scheelite-type YVO4 (space group I41/a) / r2SCAN / ρ 4.769 g/cm3 / mean nearest-neighbour distance 1.832 angstrom / a-axis lattice constant 5.034 angstrom / length of lattice vector c 11.20 angstrom / average nearest-neighbor distance at the 8-coordinate Y site 2.368 angstrom; vs experiment: a = 5.032, c = 11.233 Å (powder, synchrotron X-ray diffraction); YVO4 (I41/amd): density = 4.22 g/cm³ (298 K)
Sc₃In₂GaN₆ (space group No. 156) / PBEsol / Debye temperature (elastic) 429.9 K
Mg₅SeTe₄ (space group No. 119), -1% (001) biaxial strain / PBEsol (remark: without LO-TO splitting) / highest phonon wavenumber at q = 0 (without LO–TO splitting) 294 cm-1
BaSrMgMoO₆ (space group No. 216), under 5 GPa pressure / DD-r2SCANH / computed E_g 4.24 eV
Sb₂Te₃ (space group No. 109), constrained to the In₂Te₃ lattice / LDA / lowest zone-center optical phonon frequency (negative if imaginary) -54.00 cm-1
Cd₆Te₅Se (space group No. 8), +2.25% (010) biaxial strain / HSE06 / lowest zone-center optical phonon frequency (negative if imaginary) 29.69 cm-1
TiTaSi₂ (space group No. 10) / PBEsol / density of states within about 0.2 eV of the Fermi energy 0.728 states/eV per atom / mean Fermi velocity ⟨v_F⟩ 4.437 10⁵ m/s / G_VRH 42.22 GPa / polycrystalline Young's modulus (Hill) 116.9 GPa / Voigt-Reuss-Hill Poisson ratio ν_VRH 0.384 / polycrystalline longitudinal sound velocity 5.344 km/s
Ca2AgCuP2 (space group P-6m2) / HSE06 / formation energy -0.85 eV atom⁻¹
Ta3Ni (space group Pm-3n) / r2SCAN / maximum phonon frequency at Γ (simulation cell) 273.6 cm-1
YNbSi (space group No. 129) / HSE06 / density of states within about 0.2 eV of the Fermi energy 0.894 states/eV per atom
Zn₅S₂Te₃ (space group No. 160) / PBEsol / computed E_g 0.30 eV
V₃S₄Se₂ (space group No. 156) / LAK (remark: doubtful: it includes the strain energy of another functional's geometry) / formation energy -0.91 eV atom⁻¹
Cs₃F₂Cl (space group No. 164) / r2SCAN (remark: without LO-TO splitting) / highest phonon wavenumber at q = 0 (without LO–TO splitting) 205 cm-1
V₂TiMoSi₄ (space group No. 25) / PBEsol / computed E_g 0.00 eV
InGaNAs (space group R3m), -3% biaxial strain in the (0001) plane, other dimensions held / MACE-MPA-0 (machine-learned potential) / elastic strain energy 18.19 meV atom⁻¹ / average in-plane stress (tensile positive) -5.223 GPa
LaNiRuSn₂ (space group No. 119) / TM / formation energy -0.45 eV atom⁻¹
InBN₂ (space group No. 115), +1.5% axial strain in the [001] direction / r2SCAN / cell volume per atom 10.1 Å³ per atom
Au₂HgGeTe₄ (space group No. 121), -0.5% axial strain in the [100] direction / PBEsol / density of states within about 0.2 eV of the Fermi energy 0.170 states/eV per atom / elastic strain energy 0.062 meV atom⁻¹ / uniaxial stress σ (positive in tension) -0.122 GPa
Hf₄AuGeC₂ (space group No. 187) / v2-sregTM (remark: doubtful: the average over energy may be far from the value at the Fermi level itself, and can even change the other way) / density of states within about 0.2 eV of the Fermi energy 0.452 states/eV per atom
HfTi₅C₆ (space group No. 164) / PET-OMat-S (machine-learned potential) / G_VRH 161.2 GPa / polycrystalline Young's modulus (Hill) 395.1 GPa / elastic constant C11 453.3 GPa / elastic constant C12 134.5 GPa / elastic constant C13 135.7 GPa / elastic constant C33 439.0 GPa
ScCu₅ (space group No. 216) / PBEsol / Voigt-Reuss-Hill Poisson ratio ν_VRH 0.340 / polycrystalline longitudinal sound velocity 5.168 km/s / transverse elastic wave velocity in the polycrystal 2.545 km/s / Debye temperature (elastic) 361.9 K
Ge₂BiGaSe₅ (space group No. 8) / PET-OMat-S (machine-learned potential) / formation energy -0.29 eV atom⁻¹
CsBa₂O₆At (space group No. 148) / HSE06 / formation energy -1.58 eV atom⁻¹
GeSnS₃Te (space group No. 156), -1.5% (0001) biaxial strain, out-of-plane dimension fixed / r2SCAN+rVV10 / density of states within about 0.2 eV of the Fermi energy 0.303 states/eV per atom